DFT results

1. Cd6ZnS7 (space group I-4m2): Stillinger-Weber (force field) lowest q = 0 optical phonon frequency ν_opt (minus sign if imaginary) 43.72 cm-1
2. Ti₃W₃C₅ (space group Cm, No. 8), +2.4% biaxial strain in the (001) plane: GGA-PBEsol average volume per atom 11.2 Å³ per atom
3. VNbC₂ (space group P-6m2, No. 187), -4.5% biaxial strain in the (0001) plane: GGA-PBE cell parameter a 2.830 Å, unit-cell edge length c 5.642 Å, theoretical density 7.125 g/cm^3, avg. NN distance r_NN 2.129 Å, minimum first-shell coordination distance d_min of V 2.099 Å, largest V–ligand distance in the first coordination shell 2.099 Å
4. Cu₂O (space group Cmcm, No. 63): SevenNet-l3i5 (machine-learned potential) average volume per atom 13.3 Å³ per atom [experimental value: Cu2O (Pn-3m): volume = 12.97 Å³/atom (diffraction)]